Calculations on InAl2P3 (space group Cc) with GFN1-xTB (tight binding) yield a mean atomic volume of 23 Å³ per atom. Calculations on ordered Ga0.5Al0.5Bi (space group I-42d) with optB88-vdW yield a mean atomic volume of 34 Å³ per atom. With PET-OMAD-S (machine-learned potential), we obtain for ordered Ga0.25Al0.75As0.25Sb0.75 (space group Amm2) a mean atomic volume of 27 Å³ per atom. Calculations on α-potassium bifluoride (space group I4/mcm) with PET-MAD-S 1.6 (machine-learned potential) yield a mean atomic volume of 13 Å³ per atom. Measurements on it find a volume of 13.68 Å³/atom (diffraction). With GGA-PBEsol, we obtain for SrPdTe (space group I41md) a mean atomic volume of 26 Å³ per atom. With HSE, we obtain for SrSnWO6 (space group P312) a mean atomic volume of 15 Å³ per atom. Calculations on stannite-type silver zinc tin sulfide (+1.5% biaxial strain in the (001) plane) with WC yield a mean atomic volume of 23 Å³ per atom. Calculations on CaSr4 (space group R-3m) with r²SCAN+SOC yield a mean atomic volume of 53 Å³ per atom. Calculations on BaCuAuF6 (space group C2) with HSE yield a mean atomic volume of 17 Å³ per atom. Calculations on Nb2VZn (space group P4/mmm) with GGA-PBEsol yield a mean atomic volume of 15 Å³ per atom. Calculations on 15R-silicon carbide (-0.8% biaxial strain in the (11-20) plane) with Tersoff (force field) yield a mean atomic volume of 10 Å³ per atom. In experiments on unstrained SiC (P3m1), the volume is 10.35 Å³/atom (diffraction). With GGA-PBEsol, we obtain for LiRuF6 (space group R-3) a mean atomic volume of 13 Å³ per atom. With DFT-LDA, we obtain for Ga3P2Sb (space group Imm2) a mean atomic volume of 22 Å³ per atom. Calculations on HfZrCGe (space group P-6m2) with HSE yield a mean atomic volume of 16 Å³ per atom. Calculations on LaAgSi (space group I41md) (+1.2% biaxial strain in the (001) plane) with GGA-PBEsol yield a mean atomic volume of 23 Å³ per atom. Calculations on paramontroseite vanadium dioxide (-2.4% biaxial strain in the (010) plane) with r²SCAN+rVV10 yield a mean atomic volume of 10 Å³ per atom. In experiments on unstrained VO2 (Pnma), the volume is 11.21 Å³/atom (diffraction). Calculations on YTlSSe (space group P-6m2) (-3.6% uniaxial strain along [0001]) with PET-MAD-S 1.6 (machine-learned potential) yield a mean atomic volume of 27 Å³ per atom. With PET-OMat-S (machine-learned potential), we obtain for L10 NiPt a mean atomic volume of 13 Å³ per atom. With MACE-MPA-0+D3(BJ) (machine-learned potential), we obtain for ordered HfSe2I1.5Br0.5 (space group P1) a mean atomic volume of 30 Å³ per atom. With HSE, we obtain for NiCu2Al (space group F-43m) a mean atomic volume of 12 Å³ per atom. Calculations on PtS (space group P42/mmc) with DFT-LDA yield a mean atomic volume of 18 Å³ per atom. As measured, PtS (P42/mmc) has a volume of 18.36 Å³/atom (diffraction). With GGA-PBEsol, we obtain for HfTiN2O (space group I4mm) a mean atomic volume of 16 Å³ per atom. Calculations on strontium hydride (SrH2) (space group Fm-3m) with GGA-PBEsol yield a mean atomic volume of 16 Å³ per atom. Measurements on SrH2 (Pnma) find a volume of 14.93 Å³/atom (293 K, diffraction). With r²SCAN+SOC, we obtain for TiRuAl (space group Cmcm) a mean atomic volume of 15 Å³ per atom. Calculations on ordered PtS1.5Te0.5 (space group P3m1) (-1.5% biaxial strain in the (0001) plane) with HSE06+D3(BJ) (remark: doubtful: it relaxed to a cell whose proportions differ from the given one's by over 8%) yield a mean atomic volume of 18 Å³ per atom. Calculations on BaCu2S2 (space group I41/amd) (-1% biaxial strain in the (001) plane) with r²SCAN yield a mean atomic volume of 25 Å³ per atom. When unstrained BaCu2S2 (Pnma) is measured, the volume is 19.51 Å³/atom (diffraction). Calculations on LiHgBiF6 (space group P3) (+0.5% uniaxial strain along [0001]) with r²SCAN yield a mean atomic volume of 12 Å³ per atom. With r²SCAN, we obtain for RbHgBiF6 (space group P312) a mean atomic volume of 21 Å³ per atom. Calculations on CoIr2NiSi2 (space group I-4) with PET-OMat-S (machine-learned potential) yield a mean atomic volume of 14 Å³ per atom. Calculations on ordered Cd0.25Zn0.75Se (space group P-4m2) (+0.75% biaxial strain in the (110) plane) with GGA-PBEsol yield a mean atomic volume of 24 Å³ per atom. With r²SCAN, we obtain for Ti5MoAl2C4 (space group P3m1) a mean atomic volume of 13 Å³ per atom. Calculations on YHfAg (space group P21/m) with PET-MAD-S 1.6 (machine-learned potential) yield a mean atomic volume of 23 Å³ per atom.